DFT-PBEsol run on RhCa2 (I4/mcm, no. 140) finished: ΔH_f = -0.30 eV per atom
DFT-HSE06 run on rock-salt TiN, (001) plane strained biaxially by +0.5% finished: electronic density of states near the Fermi level (within about 0.2 eV) = 0.333 states/eV per atom, ⟨v_F⟩ = 9.019 10⁵ m/s
BEEF-vdW run on CuRuHfMg (F-43m, no. 216) finished: calculated band-gap energy = 0.00 eV
HSE12 run on rhombohedral Bi, (11-20) plane strained biaxially by +0.8% finished: electronic density of states near the Fermi level (within about 0.2 eV) = 0.038 states/eV per atom
LMBJ run on TiZrHf2O8 (Cmm2, no. 35), (001) plane strained biaxially by -1.2% finished: calculated band-gap energy = 3.77 eV
PET-MAD-S 1.6 (machine-learned potential) run on AsNO (Cc, no. 9), constrained to the PNO lattice finished: lowest zone-centre optic mode frequency (negative when imaginary) = 220.5 cm⁻¹
DFT-HSE06 run on La3P2S (Immm, no. 71) finished: bulk elastic modulus = 81 GPa
DFT-PBEsol run on Al3AgLa2CaGe2 (Amm2, no. 38) finished: intrinsic resistivity at 300 K = 88.0 micro-ohm cm
SOGGA run on PdNi5Na4 (Cm, no. 8) finished: cell volume per atom = 17.2 Å^3/atom
r2SCAN+D3(BJ) run on Sn3Ti2S4Se6 (P3m1, no. 156), constrained to the Hf2Sn3S4Se6 lattice (remark: without LO-TO splitting) finished: highest-frequency Γ mode without LO–TO splitting = 333 cm⁻¹
DFT-r2SCAN run on Cd3PbSe2Te2 (Cm, no. 8) finished: Debye temperature Θ_D from the average sound velocity = 122.4 K
DD-r2SCANH run on Tl2SCl4IBr (I4mm, no. 107), constrained to the Cs2SCl4IBr lattice finished: calculated min. direct gap = 3.366 eV
r2SCAN+SOC run on Co3Si (Pm-3m, no. 221), (111) plane strained biaxially by +1.5% (remark: doubtful: the run may have ended in a false, metastable or unconverged electronic or spin state) finished: magnetization M = 0.92 μ_B/atom
DFT-PBEsol run on AuPt5 (P4/mmm, no. 123) finished: ΔH_f = 0.03 eV per atom
PBEsol+SOC run on NiMn2Cr (Fm-3m, no. 225), (001) plane strained biaxially by +1.2% (remark: doubtful) finished: magnetization M = 1.03 μ_B/atom
MS1 run on Na2HOCl (P4mm) finished: average electron effective mass = 0.46 mₑ
HSE12 run on CsRbMgSe2 (I-4m2) finished: calculated band-gap energy = 2.27 eV
DFT-r2SCAN run on Cu2In (Cmcm), at 8 GPa finished: electronic density of states near the Fermi level (within about 0.2 eV) = 0.255 states/eV per atom
DFT-HSE06 run on Ir2TaMg (Pmmm, no. 47) finished: lowest zone-centre optic mode frequency (negative when imaginary) = 96.42 cm⁻¹
PET-MAD-S 1.6 (machine-learned potential) run on chalcopyrite AlCuS2 (I-42d, no. 122) finished: cell volume per atom = 18.4 Å^3/atom [experimental value: volume = 18.57 Å³/atom (diffraction)]
MACE-MPA-0 (machine-learned potential) run on Pb3Sn2Se2Te3 (R3m, no. 160), [1-100] axis strained uniaxially by -0.8% finished: E_strained − E_unstrained = 0.253 meV/atom, tension-positive uniaxial stress = -0.312 GPa
DFT-HSE06 run on L12 AlPt3, [111] axis strained uniaxially by -1.5% finished: lowest zone-centre optic mode frequency (negative when imaginary) = 102.7 cm⁻¹
r2SCAN-L run on Ta2NbRh (P4/mmm) finished: electronic density of states near the Fermi level (within about 0.2 eV) = 0.755 states/eV per atom, ⟨v_F⟩ = 3.910 10⁵ m/s
DFT-r2SCAN run on CsBrF2 (Pnnm, no. 58), under an applied pressure of 2 GPa finished: cell volume per atom = 23.8 Å^3/atom